DFT results

| Formula | Symmetry | Case | Method | Remark | Result | experiment |
|---|---|---|---|---|---|---|
| Ag3Na3Sb2 | No. 166 | - | r²SCAN | - | calculated smallest direct gap 0.859 eV | - |
| In5PtBa | No. 123 | - | AM05 | - | density of states within about 0.2 eV of the Fermi level 0.379 states/eV per atom | - |
| ZnSrBaP2 | No. 36 | - | PET-OMat-S (machine-learned potential) | - | bulk modulus 35 GPa | - |
| AlCl3 (aluminum trichloride) | No. 148 | under 4.5 GPa | rVV10 | - | volume 19.7 Å³ per atom | AlCl3 (C2/m) at ambient pressure: volume = 22.09 Å³/atom (diffraction) |
| MoZrN | No. 129 | - | PET-OMat-S (machine-learned potential) | - | elastic constant C44 103.6 GPa; Poisson's ratio (Hill average) 0.271; longitudinal speed of sound in a polycrystal 6.944 km/s; transverse speed of sound in a polycrystal 3.893 km/s; elastic Debye temperature 541.0 K | - |
| KLu2TaO6 | C2/m | - | HSE | - | highest zone-centre vibration of the computed cell 828.8 cm⁻¹ | - |
| WTa2HfC4 | No. 25 | - | r2SCAN+SOC | - | volume 11.2 Å³ per atom | - |
| Ni3Ru3Mo2NbW3 | No. 2 | - | r2SCAN+rVV10 | doubtful: the average over energy may be far from the value at the Fermi level itself, and can even change the other way | density of states within about 0.4 eV of the Fermi level 0.604 states/eV per atom | - |
| InNaS2 | No. 164 | - | GGA-PBEsol | - | mean electronic relative permittivity 6.077; long-wavelength refractive index (mean over directions) 2.465; birefringence (extraordinary less ordinary index) -0.358 | - |
| wurtzite mercuric selenide | No. 186 | - | r²SCAN | without LO-TO splitting | top optical phonon 174 cm⁻¹ | HgSe (F-43m): highest zone-centre phonon = 132 cm⁻¹ (far-infrared reflectivity) |
| HgZnAu2Cs2Te4 | No. 21 | - | HSE | - | calculated band gap 1.73 eV | - |
| ZnGePSb | No. 8 | - | SG4 | - | volume 23.5 Å³ per atom | - |
| InGaSSe | P63mc | - | rVV10 | - | elastic constant C33 40.80 GPa; elastic constant C44 7.68 GPa; Poisson's ratio (Hill average) 0.289 | - |
| InTi6Ge | No. 187 | - | GGA-PBEsol | without LO-TO splitting | top optical phonon 277 cm⁻¹ | - |
| W2VSi2 | P4/mbm | - | MS-PBEl | - | density of states within about 0.2 eV of the Fermi level 0.755 states/eV per atom | - |
| Pt2SeS | Fmmm | -1.5% uniaxial strain along [100] | GGA-PBEsol | - | lowest optical phonon at the zone centre (negative if imaginary) 65.33 cm⁻¹ | - |
| NbTi | No. 139 | - | HSE | - | density of states within about 0.2 eV of the Fermi level 1.315 states/eV per atom | - |
| CdB2PbO6 | No. 148 | (10-10) biaxial strain, ε = +2.4% | M06-SX | - | calculated band gap 3.09 eV | - |
| NiTiSrAs2 | No. 119 | - | PET-OMat-S (machine-learned potential) | - | elastic constant C44 26.20 GPa; Poisson's ratio (Hill average) 0.308; longitudinal speed of sound in a polycrystal 4.287 km/s; transverse speed of sound in a polycrystal 2.259 km/s; elastic Debye temperature 274.9 K | - |
| SrS2O6 (strontium dithionate) | No. 146 | - | rVV10 | - | elastic constant C44 1.95 GPa; Poisson's ratio (Hill average) 0.316 | - |
| ZrNbV4 | F-43m | on the lattice of TaNbV4 | MS2 | - | density of states within about 0.2 eV of the Fermi level 1.586 states/eV per atom | - |
| Zn2Cu2La | No. 139 | (110) biaxial strain, ε = +1% | AM05 | - | density of states within about 0.2 eV of the Fermi level 0.645 states/eV per atom; energy relative to the unstrained cell 0.592 meV/atom; mean in-plane stress, positive in tension 0.505 GPa | - |
| CdScRbBr6 | No. 149 | - | GGA-PBEsol | - | calculated smallest direct gap 2.912 eV | - |
| PbNaSb | No. 129 | - | r²SCAN | - | volume 34.2 Å³ per atom | - |
| L21 Cu2ZnAl | Fm-3m | - | r²SCAN | - | density of states within about 0.2 eV of the Fermi level 0.168 states/eV per atom; mean Fermi velocity 14.46 10⁵ m/s; Drude plasma energy (mean over directions) 8.527 eV; resistivity times mean free path, ρλ (mean over directions) 9.650 10⁻¹⁶ Ω m² | - |
| IrN2 (iridium pernitride) | No. 14 | +1.5% [100] uniaxial strain | r²SCAN | - | volume 9.2 Å³ per atom | - |
| Cd3HgSe2Te2 | No. 38 | - | GGA-PBEsol | doubtful: the gap is so narrow that the bands may be crossed or inverted | calculated smallest direct gap 0.027 eV | - |
| SrGeF6 | Fm-3m | -1.2% biaxial strain in the (111) plane | r²SCAN | without LO-TO splitting | top optical phonon 664 cm⁻¹ | - |
| Ga2Au2YMg | No. 164 | - | HSE | - | calculated band gap 0.00 eV | - |
| VFeIrPt | Pmmm | - | r²SCAN | doubtful | volume 13.8 Å³ per atom | - |
| Li2SiSSe2 | Imm2 | - | PET-OMat-S (machine-learned potential) | - | energy of formation -0.89 eV per atom | - |
| Heusler AlNi2V | - | - | r²SCAN | - | lattice constant a 5.748 Å; density 6.830 g/cm³; mean distance to the nearest neighbour 2.489 Å | a = 5.8 Å |